DFT results

Crystal	Space group	Case	Functional	Remark	Result	experimental value
EtOH adsorbed on bare anatase TiO2(101)	-	non-dissociative adsorption, θ = 0.86 nm⁻²	ωB97M-V//r2SCAN+rVV10	-	binding energy to the surface (negative if bound) -1.23 eV	-
splitting of an adsorbed N2 molecule into 2 N adatoms on O-precovered Mo(110), O coverage 10.7 nm⁻²	-	A = 1.12 nm²	harmonic transition-state theory on rev-vdW-DF2	this method missed its lab check on clean surfaces' barriers; the layer rearranges into a higher form than its reference, and a lower one may exist; the layer has a lower arrangement that the search missed; the barrier may be far too high, as the path may not begin at the reactant's lowest pose	log10 of the backward rate constant in site⁻¹ s⁻¹ at 300 °C and unit coverages -19.2	-
bare Rh(111)	-	B atom (in B2H5; bonded to 3 H and B, and to 2 Rh of the surface; one of 2 alike) of reacted B2H6 (split into B2H5 (on Rh) and H (on Rh)), coverage 1.01 per nm²	r2SCAN on r2SCAN+rVV10 geometries	other products may be lower	initial-state Bader charge of B (no core hole) 1.23 e; Bader charge on B in the core-hole state, including the charge of the hole -0.34 e; gain in QTAIM electron population of the adsorbate due to the core hole (exaggerates the charge transfer) 1.05	-
gaseous VO(OH)2	-	name: dihydroxooxovanadium	ωB97X-D3(BJ)	-	q_Hirshfeld(V) 0.65 e; Hirshfeld charge q of the O atom bonded only to the central V -0.34 e; net Hirshfeld charge per coordinated OH group -0.15 e; Hirshfeld spin population on the V atom 1.03; spin population (Hirshfeld) of the terminal oxygen attached to the central vanadium -0.04; ρ_spin per OH ligand (Hirshfeld) 0.01	-
cubic scandium oxide	-	complex of the O vacancy and the O vacancy, global-minimum configuration found for each charge state	HSE	the supercell may bias an open shell's anisotropy; not checked against measurements	(dE_f/dε_∥)_min over orientations, (001) biaxial strain, tension positive, q = +1, EF = E_VBM -14 meV/%; biaxial strain coefficient of the defect formation energy ((001) plane, tensile positive), highest value over all orientations, charge state +1, Fermi energy at the valence-band edge 1 meV/%; minimum ∂E_form/∂ε over orientations, uniaxial tension along [110] with lateral relaxation, charge state +1, Fermi level at Ev -32 meV/%; max. dE_f/dε over orientations (uniaxial stress ∥ [110], tensile ε > 0, q = +1, EF = E_VBM) 32 meV/%	-
the aqueous cleavage of the Ge-Ge bond of GeF3-GeH3 (a cluster model of germanium) by OH⁻	-	3 further explicit waters, etchant at 1 mol/L, associative path	ωB97M-V/SMD//B3LYP-D4	this method missed its lab check; ωB97M-V's barriers for Ge and SiGe are far above those from measured etch rates	gas-phase electronic contribution to the activation free energy at 25 °C 170.2 kJ/mol; implicit solvation contribution to the free energy barrier at 25 °C -26.8 kJ/mol; ZPE correction to the activation free energy at 25 °C -9.0 kJ/mol; thermal enthalpy part of the Gibbs energy barrier at 25 °C -3.6 kJ/mol; entropic component of the activation free energy (−TΔS, 25 °C) 6.9 kJ/mol	-
polar orthorhombic (Pca21) Hf0.5Zr0.5O2 with Gd on 12.5% of the cation sites, Ce on 6.25% of the cation sites and compensating vacancies on 3.12% of the O sites	-	stress-free, one quasi-random Hf13Zr13Gd4Ce2O62 cell, single domain, axis 1 the long one and 3 along the polarization as counted from fluorite	r2SCAN+rVV10	not checked against measurements; the polar phase is strongly distorted; a more distorted form of the stress-free polar phase is lower; functionals disagree widely	piezoelectric strain constant d33 -6.4 pm/V; d33,f of a substrate-clamped film along the c axis -2.95 pm/V	-
cubic ZrO2 (111) slab model (space group P-43m, 8 cation layers, no substrate)	-	bare slab, symmetry preserved	r2SCAN+rVV10	not checked against measurements; keeps its phase only while its symmetry is held	average metal–oxygen bond distance for O bonded to 3 cations on the side with the higher vacuum level 2.23 Å; average partial charge (Bader) of O with cation coordination number 3 at the higher-vacuum-level termination -1.35 e; average metal–oxygen bond distance for O bonded to 4 cations on the side with the higher vacuum level 2.20 Å; average partial charge (Bader) of O with cation coordination number 4 at the higher-vacuum-level termination -1.34 e	-
gaseous IrF3(NH2)	-	name: amidotrifluoroiridium	ωB97X-D3(BJ)	-	shortest centre–ligand Ir–F bond distance 1.846 Å; maximum centre-to-ligand Ir–F distance 1.879 Å; r(Ir-N) 1.903 Å; minimum F-Ir-F angle 92 degrees; maximum F-Ir-F angle 176 degrees; smallest F–Ir–N bond angle 88 degrees	-
Se(CF3)Cl(g) dissociating to SeCl(g) and CF3(g)	-	-	r2SCAN-D4//ωB97X-D3(BJ)	not checked against measurements	dissociation energy at 0 K 2.37 eV	-
GaAs (gallium arsenide)	-	P in an interstitial position, Δμi = 0 for all elements, relative to the elemental phases	HSE	a lower state may be missing; not checked against measurements	defect formation energy E^f for a mid-gap Fermi level 3.41 eV; most stable charge state with the Fermi level at midgap 1 e; formation energy in the +1 charge state with the Fermi level at the valence band maximum 2.73 eV; formation energy in the 0 charge state with the Fermi level at the valence band maximum 3.67 eV; formation energy in the -1 charge state with the Fermi level at the valence band maximum 4.66 eV	-
the reaction HCO* → CO* + H* on Si-terminated hexagonal MoSi2(10-11)	-	-	rev-vdW-DF2	the saddle has no imaginary mode on a rigid slab; a much lower path may exist; the saddle is mainly another motion than the bond's breaking	length of the breaking C-H bond in the transition state 1.28 Å; q_Bader(ads) at the TS -0.76 e; ΔE_ZPE‡ for the forward reaction -0.09 eV	-
InGaZnO4	P2/m	W on In's site next to interstitial F, with its cations ordered, in its lowest form at each charge	DD-r2SCAN	not checked against measurements	charge-state +1 relaxation volume, Fermi level pinned to the valence band edge 7.2 Å3; Ω_rel for q = +1 with EF at the conduction-band minimum 10.9 Å3	-
the reaction Ru(Me-amd)2(CO)* → Ru(Me-amd)(CO)* + Me-amd* on Al-terminated RuAl(100)	-	Me-amd: N,N'-dimethylacetamidinate	RPBE//rev-vdW-DF2	this method puts whole depositions too far uphill	surface reaction energy ΔE, each adsorbate in its own cell -1.14 eV	-
ordered Sc0.125Al0.875N	Cm	H in an interstitial position, chemically ordered alloy	HSE	a lower state may be missing	highest stable charge state 1 e; q_min (lowest stable charge state) -1 e	-
zinc-blende Ge0.5Si0.5	-	Ga dopant on a Ge site, modeled as ordered, q = -1 defects at 1E20/cm³, no phonon scattering by electrons or holes	HSE06 (partly with r2SCAN force constants) + T-matrix and Boltzmann transport	the same calculation in r2SCAN missed its lab check on dopants that give free carriers; the real, disordered material conducts heat much less well	mean phonon-defect scattering rate τ⁻¹ at a frequency of 0.5 THz 0.0011 ns⁻¹; mean phonon-defect scattering rate τ⁻¹ at a frequency of 1 THz 0.017 ns⁻¹; mean phonon-defect scattering rate τ⁻¹ at a frequency of 1.5 THz 0.085 ns⁻¹; mean phonon-defect scattering rate τ⁻¹ at a frequency of 2 THz 0.36 ns⁻¹; mean phonon-defect scattering rate τ⁻¹ at a frequency of 3 THz 10 ns⁻¹; mean phonon-defect scattering rate τ⁻¹ at a frequency of 4 THz 9.4 ns⁻¹	-
combined attack of H3PO4 and H3O⁺ on a Si(OH)F2-OSiH3 cluster representing SiO2 with Si–O bond rupture in aqueous medium	-	extra explicit H2O: 3, etchant: 1 mol/L, preassociated, mechanism: associative	ωB97M-V/SMD//B3LYP-D4	this method missed its lab check	Eel(reactant complex) − Eel(separated reactants) -41.5 kJ/mol; ΔE_elec of TS1 (Si-O formation) vs. separated reactants -32.4 kJ/mol; electronic energy of the first intermediate (adduct) relative to the separated reactants -42.0 kJ/mol; ΔE(TS2, H transfer) relative to separated reactants -13.9 kJ/mol; electronic energy of the second intermediate (adduct) relative to the isolated reactants -16.0 kJ/mol; third-step (Si–O bond scission) transition-state electronic energy relative to the reactants at infinite separation -9.7 kJ/mol	-
TaReSi	Ima2	axes c < a < b	r²SCAN	-	unit-cell parameter a 6.971 Å; b 11.512 Å; cell length c 6.673 Å	a = 7.002, b = 11.614, c = 6.605 Å (orthorhombic TiFeSi-type, diffraction, on the paper's own axes)
PtSi	Pnma	(101) surface, outer planes as cut: Si/Si/Pt/Pt at depths of 0.0/0.7/0.8/0.9 Å, axes: 5.7 × 3.6 × 6.0 Å	rev-vdW-DF2	not checked against measurements	surface energy 1.50 J/m2	-
polar orthorhombic (Pca21) Hf0.5Zr0.5O2 with Ce on 6.25% of the cation sites	-	unstressed, one Hf15Zr15Ce2O64 special quasi-random structure, single-domain, long axis labelled 1, positive 3 along the polarization relative to the fluorite parent phase	DFT-LDA	not checked against measurements	stiffness coefficient C44 88 GPa; stiffness coefficient C55 92 GPa; stiffness coefficient C66 129 GPa	-
gas-phase reaction Sn(Me-amd)2 + H2O → Sn(OH)(Me-amd) + HMe-amd	-	Me-amd: N,N'-dimethylacetamidinato	ωB97M(2)//PBE0-D3(BJ)	not checked against measurements; the saddle lies below the separated products; the reactants first form a complex; the barrier from the reactants' complex may be much higher	one-step barrier height in enthalpy at 298 K with respect to the free reactants -18.6 kJ/mol	-
free-standing (100) slab of polar orthorhombic (Pca21) Hf0.5Zr0.5O2 with 4 cation layers	-	polar c axis, layer-by-layer Hf/Zr ordering, 2 adsorbed H2O per face per 26 Å² surface unit cell	r2SCAN+rVV10	not checked against measurements	mean bond length of oxygen with 2 cation neighbours on the negatively polarised face 2.01 Å; mean atoms-in-molecules (AIM) charge per O atom bonded to 2 cations at the negative (P−) polar face -1.26 e; mean bond length of oxygen with 3 cation neighbours on the negatively polarised face 2.13 Å; mean atoms-in-molecules (AIM) charge per O atom bonded to 3 cations at the negative (P−) polar face -1.34 e; mean bond length ⟨d⟩ between OH and its 2 cation neighbours on the face with negative bound charge 2.20 Å; avg. Bader partial charge of OH (bound to 2 cations, negative polar surface) -0.70 e	-
gaseous TaF4(OSiMe3)	-	name: tetrafluoro(trimethylsiloxo)tantalum	r2SCAN-D4//ωB97X-D3(BJ)	not checked against measurements	IP_vert 10.58 eV; IE_ad (rearranged cation structure) 9.41 eV; electron affinity (adiabatic) 0.65 eV; vertical detachment energy of the anion 2.04 eV	-
gas-phase dissociative electron attachment e⁻ + Ru(allyl)I → RuI + allyl⁻	-	-	r2SCAN-D4//ωB97X-D3(BJ)	not checked against measurements	thermochemical threshold at 0 K 2.87 eV	-
clean NiAl(110)	-	C atom (bonded to 2 H, and to 2 Ni and Al of the surface) of intact adsorbed CH2, adsorbed at a surface density of 1.08 × 10¹⁴ per cm²	r2SCAN on r2SCAN+rVV10 geometries	-	initial-state Bader charge of C (no core hole) -0.82 e; Bader charge on C in the core-hole state, including the charge of the hole -1.39 e; gain in QTAIM electron population of the adsorbate due to the core hole (exaggerates the charge transfer) 0.85	-
gas-phase DEA reaction e⁻ + CaO → Ca + O⁻	-	-	r2SCAN-D4//ωB97X-D3(BJ)	not checked against measurements	thermochemical threshold at 0 K 3.23 eV	-
bare W(110)	-	bis(cyclopentadienyl)dimethylhafnium adsorbed on a full inhibitor layer of butanethiol (bound by BuSH → C4H9* + S* + ½ H2; 2.7 per nm²), 1.48 nm² cell, gas at 10 Pa	transition-state theory on rev-vdW-DF2//r2SCAN+rVV10	not checked against measurements; with estimated vibrations	base-10 logarithm of the equilibrium fractional coverage of the intact adsorbate at 250 °C, without reactions -8.2	-
Si (silicon)	-	complex of Al at a substitutional site and Ni in an interstitial position, charge state 0, total spin 1/2, point group approx. Cs	HSE	-	N↑ − N↓ summed over all Al atoms 0.10 electrons; N↑ − N↓ summed over all Ni atoms 0.47 electrons; N↑ − N↓ summed over all Si atoms 0.43 electrons	-
quartz (silica)	P3221	complex of the Si vacancy and Li in an interstitial position, charge -2, spin 1/2, about C1 symmetry, nucleus: Si with 4 O at 1.61 to 1.62 Å, 4.21 Å from the atom with the most spin	DD-PBE0 on HSE06 geometries	HSE06, which gave the structure, may spread the hole too far; the isotropic part lacks core polarization	²⁹Si a_iso -2.76 MHz; axial component b of the ²⁹Si hyperfine tensor (A∥ = a + 2b) -0.49 MHz	-
hydroxylated α-Al2O3(0001) surface (15.3 bridging OH/nm²)	-	etch step *Al + *OH + HF(g) → *Al-F + H2O(g) (HF turning OH into H2O), cell area 1.37 nm²	transition-state theory on r2SCAN+rVV10	not checked against measurements; a lower path may exist	log10 of the rate in s⁻¹ at which a free site reacts over the barrier with the gas at 1 Torr, 250 °C -7.8; log10 of the rate in s⁻¹ at which a free site reacts over the barrier with the gas at 1 Torr, 600 °C -3.5; log10 of the unimolecular rate constant in s⁻¹ at 25 °C, adsorbed state to transition state -21.1; log10 of the unimolecular rate constant in s⁻¹ at 250 °C, adsorbed state to transition state -6.3; log10 of the unimolecular rate constant in s⁻¹ at 600 °C, adsorbed state to transition state 1.6	-
amorphous ternary oxide containing indium and gallium in a mole ratio of 3 to 1	-	O atom (bonded to 4 In; 2.98 Å from the defect) at an O vacancy holding one H (charge +1; as H on metal; the missing O was bonded to 1 In and 2 Ga; nearest metals Ga at 2.1 Å, In at 2.3 Å, Ga at 2.7 Å, Ga at 3.3 Å and In at 3.5 Å)	LAK on r2SCAN geometries	such values missed their lab check; a learned potential made the glass	¹⁷O quadrupolar coupling constant C_Q 3.49 MHz	-
a 4-layer stack of MoS2 in AbA BcB CaC AcA stacking	-	sites lettered from the bottom, anions in capitals	rev-vdW-DF2 with spin-orbit coupling	not checked against measurements	electrostatic potential offset of layer 2 relative to layer 1 (averaged over each layer's atoms, layers labelled from the bottom) -52.8 mV; electrostatic potential offset of layer 3 relative to layer 2 (averaged over each layer's atoms, layers labelled from the bottom) -63.2 mV; electrostatic potential offset of layer 4 relative to layer 3 (averaged over each layer's atoms, layers labelled from the bottom) -10.3 mV	-